Simulation summary

With r²SCAN+rVV10, we obtain for CoKO2 [R-3m] a volume per atom of 10.9 Å³ per atom. When CoKO2 (P4/nmm) is measured, the volume is 14.36 Å³/atom (diffraction). Calculations on In4Sr [I4/mmm] with r2SCAN meta-GGA yield a volume per atom of 29.2 Å³ per atom. Calculations on Mo2PV [I-42m] with r2SCAN meta-GGA yield a signed spin polarisation of the current (majority +, minority −) of 0.0 %, a lowest plasma frequency ωp along any direction of 1.82 eV, a maximum directional plasma frequency ωp,max of 1.92 eV, a ρ0λ of 27.4 10⁻¹⁶ Ω m², a ρλ along the best axis of 26.7 10⁻¹⁶ Ω m² and a ρλ along the worst axis of 28.9 10⁻¹⁶ Ω m². Calculations on BIrOs5Zr2 [I4mm] with r2SCAN meta-GGA yield a volume per atom of 14.7 Å³ per atom. With PBE, from the optical spectrum, we obtain for IrLuSi [Pnma] (wavelength: 633, thickness: 10) a plasma frequency of the Drude term of 2.53 eV. With r²SCAN+rVV10, we obtain for Bi6I3Ni2 [Imm2] a magnetic moment per atom of 0.00 μ_B/atom. Calculations on Li2PdPtH2 [P4/mmm] with vdW-DF-cx yield a formation energy from the elements of -0.39 eV/atom. With HSE06 hybrid DFT, we obtain for F5K5O6Ti3 [P21/m] a calculated energy gap of 4.32 eV. Calculations on Mg4Al3Ge4 [C2/m] with r2SCAN meta-GGA yield a formation energy from the elements of -0.08 eV/atom. With r2SCAN meta-GGA, we obtain for B4CaMg5 [P-6m2] a volume per atom of 15.4 Å³ per atom. Calculations on K3Y(BO3)2 [Pnnm] with a learned potential, Reuss's bound at 300 K, on a structure that the potential relaxed and DFT didn't yield a KR (300 K, MLIP) of 67.5 GPa. With HSE06 hybrid DFT, we obtain for Ba2CdNa6O6 [P-31m] a calculated Eg^dir of 3.13 eV.